{"formula": "ZnAg3", "sg": "Imm2", "xc": "PBEsol", "remark": "doubtful: the cell and its end members may not have kept one structure", "energy of mixing from Zn and Ag in the P63/mmc structure [meV/atom]": -40.78}
{"formula": "VMoN2", "sg": "P-3m1", "case": "(10-10) surface, 7.2 Å film", "xc": "r2SCAN", "remark": "doubtful: it includes the strain energy of another functional's geometry", "surface energy [J/m2]": 2.4}
{"formula": "FeScO₃", "sg": "R32, No. 155", "case": "neutral V_{O} center (next to 2 Fe and 2 Sc), 40 atoms per supercell", "xc": "PBEsol", "calculated widest gap near the Fermi level [eV]": 0.605, "calculated gap between filled and empty levels [eV]": 0.039}
{"formula": "In₄SiGe₃O₁₄", "sg": "R-3m, No. 166", "xc": "r²SCAN0", "remark": "doubtful: it includes the strain energy of another functional's geometry", "energy of mixing from In2Ge2O7 and In2Si2O7 in the Fd-3m structure [meV/atom]": -0.978}
{"formula": "tetragonal BiOBr", "sg": "P4/nmm", "xc": "PBE0@PBE", "calculated widest gap near the Fermi level [eV]": 3.765, "calculated gap between filled and empty levels [eV]": 3.765, "experiment": "band gap 2.8 eV"}
{"formula": "Hf₅ZrN₆", "sg": "C2/m, No. 12", "xc": "PBE", "calculated band gap [eV]": 0.0}
{"formula": "In2Sb2TeSe5", "case": "sheet", "xc": "HSE06", "remark": "doubtful", "ionization energy [eV]": 5.6}
{"formula": "InGaSe₂", "sg": "R3m, No. 160", "case": "ultrathin sheet, number of layers: 1", "xc": "optB88-vdW", "remark": "doubtful: it includes the strain energy of another functional's geometry", "energy of formation [eV/atom]": -0.5}
{"formula": "W₂SeTe₃", "sg": "Pm, No. 6", "case": "ultrathin sheet, number of layers: 1", "xc": "vdW-DF-cx", "remark": "doubtful", "electron affinity [eV]": 4.5}
{"formula": "Al₃In", "sg": "I4/mmm, No. 139", "xc": "PBE", "calculated band gap [eV]": 0.0}
{"formula": "La₃Y₃Ta₂O₁₄", "sg": "Pm, No. 6", "xc": "SevenNet-0 (machine-learned potential)", "volume [Å³/atom]": 14}
{"formula": "Nb₂WVO₈", "sg": "P2/m, No. 10", "case": "Se_{O} center (next to 2 Nb and 1 W), 1 out of 16", "xc": "vdW-DF-cx", "remark": "doubtful: it includes the strain energy of another functional's geometry", "substitution energy [eV]": 5.8}
{"formula": "TiGeO₄", "sg": "P-42₁m, No. 113", "case": "neutral V_{Ge} center, 24 atoms per supercell", "xc": "PBEsol", "calculated widest gap near the Fermi level [eV]": 1.536, "calculated gap between filled and empty levels [eV]": 0.000}
{"formula": "Mg2SO", "sg": "P4/mmm", "xc": "revTPSS", "remark": "doubtful: the cell and its end members may not have kept one structure", "energy of mixing from MgO and MgS in the Fm-3m structure [meV/atom]": 376.5}
{"formula": "BeCo2Si", "sg": "Fm-3m", "xc": "AM05", "density of states within about 0.2 eV of the Fermi level [states/eV per atom]": 0.391, "mean Fermi velocity [10⁵ m/s]": 3.364}
{"formula": "Hg₂Zn₂S₃Se", "sg": "P3m1, No. 156", "case": "neutral Zn_{Hg} center (next to 1 S and 3 Se), 32-atom cell, μi = μi(pure element)", "xc": "MACE-MPA-0 (machine-learned potential)", "defect formation energy [eV]": -1.3}
{"formula": "PdTe₂", "sg": "Pa-3, No. 205", "xc": "LDA", "volume [Å³/atom]": 23, "experiment": "PdTe2 (P-3m1): volume 23.90 Å³/atom (113 K, diffraction)"}
{"formula": "CeRh₂P₂", "sg": "P4/nmm, No. 129", "case": "(100) facet, film 6.2 angstroms in thickness", "xc": "MS2", "work function [eV]": 3.9}
{"formula": "HfSiO4", "sg": "Pmn21", "case": "(100) surface, 4.5 Å film", "xc": "revPBE", "electron affinity [eV]": 3.1}
{"formula": "Mg₂AlIn", "sg": "P2/m, No. 10", "xc": "PBE", "density of states within about 0.4 eV of the Fermi level [states/eV per atom]": 0.403}
{"formula": "Bi₂Sb₂SeTe₅", "case": "Cd_{Sb} center (next to 1 Se and 5 Te) in a sheet, 1 out of 4", "xc": "PBEsol", "substitution energy [eV]": 0.3}
{"formula": "Ta₂W₂GeSi₇", "sg": "Cm, No. 8", "case": "neutral V_{Si} center (site 3 of 7), 36 atoms per supercell", "xc": "r2SCAN", "mean outward shift of the defect site's first shell of neighbours [Å]": 0.002, "largest shift of a host atom [Å]": 0.102}
{"formula": "RhCo₃", "sg": "P-6m2, No. 187", "xc": "PBEsol", "density of states within about 0.4 eV of the Fermi level [states/eV per atom]": 1.126, "spin polarisation near the Fermi level [%]": -25.12, "largest spin moment on one atom [μB]": 1.724}
{"formula": "Co₂ZrSi₂", "sg": "I4/mmm, No. 139", "xc": "PBEsol", "volume [Å³/atom]": 13}
{"formula": "MgRh", "case": "(110) film, about 11 Å thick, with Au for the outermost Rh", "xc": "PBEsol", "calculated band gap [eV]": 0.0}
{"formula": "Mn₂Nb₂O₇", "sg": "C2/m, No. 12", "xc": "PBEsol", "remark": "not the ground state", "volume [Å³/atom]": 14}
{"formula": "TiTaNbC₃", "sg": "Imm2, No. 44", "xc": "MACE-MPA-0 (machine-learned potential)", "volume [Å³/atom]": 11}
{"formula": "ScAlN2", "sg": "C2/m", "case": "neutral N vacancy, under +1% of biaxial strain in the (11-20) plane ({110} on the underlying cubic axes), 36-atom cell, from the pure elements", "xc": "PBE", "defect formation energy [eV]": 3.6}
{"formula": "In₂Ga₄SeS₅", "case": "Zn_{Ga} center (site 1 of 4) in a sheet, 1 out of 12", "xc": "PBEsol", "calculated widest gap near the Fermi level [eV]": 1.020, "calculated gap between filled and empty levels [eV]": 0.208}
{"formula": "wurtzite CdS", "sg": "P63mc", "case": "(10-10) surface, 10.7 Å film", "xc": "revPBE+D3(BJ)", "remark": "doubtful: it includes the strain energy of another functional's geometry", "surface energy [J/m2]": 0.6}
{"formula": "GeSnSSe", "sg": "R3m, No. 160", "xc": "r2SCAN", "lattice constant a [Å]": 3.976, "lattice constant c [Å]": 21.74, "density [g/cm³]": 5.061, "mean distance to the nearest neighbour [Å]": 2.670, "shortest distance between two atoms [Å]": 2.650}
{"formula": "GaInAsSb", "sg": "R3m, No. 160", "xc": "PBEsol", "density of states within about 0.2 eV of the Fermi level [states/eV per atom]": 0.098}